Simulation summary

crystal	symmetry	theory	volume per atom [A^3/atom]	measured
trigonal LiTlSbBr6	P312	r²SCAN+rVV10	32.1	-
triclinic C22H12N6NiS4	P-1	r²SCAN+rVV10	11.8	volume 12.11 Å³/atom (293 K, diffraction)
BaZnIn	P-6m2	r2SCAN	31.3	-
tetragonal Ta3Sb	P4/mmm	r2SCAN	18.7	Ta3Sb (Pm-3n): volume 18.24 Å³/atom (diffraction)
trigonal BaZr(AsO4)2	P-3	r2SCAN	15.7	-
orthorhombic Cu2Mo(NH3)4(CN)8	Fdd2	r²SCAN+rVV10	11.7	-
monoclinic V5W5Cr2	C2/m	r2SCAN	14.1	-
orthorhombic HfZrRhCu	Amm2	r2SCAN	17.6	-
Ba3CeTiS6	R-3c	r²SCAN+rVV10	26.3	-
orthorhombic LaRu2B2	Fddd	r2SCAN	15.1	-
tetragonal KFeAs	P4/nmm	r²SCAN+rVV10	22.5	-
tetragonal TaIrAl2	P4/mmm	r2SCAN	15.0	-
orthorhombic MnGa2MoO8	Cmmm	r²SCAN+U	10.2	-
monoclinic LaAgSe2	Pm	r²SCAN+rVV10	25.6	-
orthorhombic PdN2Se	Cmcm	r²SCAN+rVV10	23.1	-
orthorhombic Y3CoC4	Immm	r2SCAN	13.8	-
orthorhombic gadolinium monosilicide	Pnma	r2SCAN	22.3	volume 22.12 Å³/atom (diffraction)
monoclinic BaBiBS4	P21/m	r2SCAN	23.3	BaBiBS4 (C2/m): volume 24.76 Å³/atom (293 K, diffraction)
cubic Ni2CuSi	Fm-3m	r2SCAN	10.7	-
orthorhombic Y7Pt2Se2	Imm2	r2SCAN	25.6	-
Li6Sn2O7	P-1	r2SCAN	10.2	-
tetragonal Y2Pd4GaSn3	P-4m2	r2SCAN	20.8	-
tetragonal Ca2Ni7AlP3	I-4m2	r2SCAN	13.7	-
tetragonal Zn9Ga2Al	P4/mmm	r2SCAN	15.0	-
monoclinic SrAg2IrCl8	P2/m	r²SCAN+rVV10	24.0	-
cubic PdGe2	Fm-3m	r2SCAN	18.1	-
hexagonal BaIr2	P6/mmm	r2SCAN	25.9	-
tetragonal Y2AgZn3Ga4	P-4m2	r2SCAN	18.3	-
orthorhombic Cs4IBr3	Cmmm	r²SCAN+rVV10	49.4	-
hexagonal Zr3Ni2RhAl3	P-62m	r2SCAN	16.4	-
orthorhombic VCoRhIr	Pmmm	r2SCAN	12.9	-
Ba3Al2F12	Pnnm	r2SCAN	14.0	volume 14.05 Å³/atom (diffraction)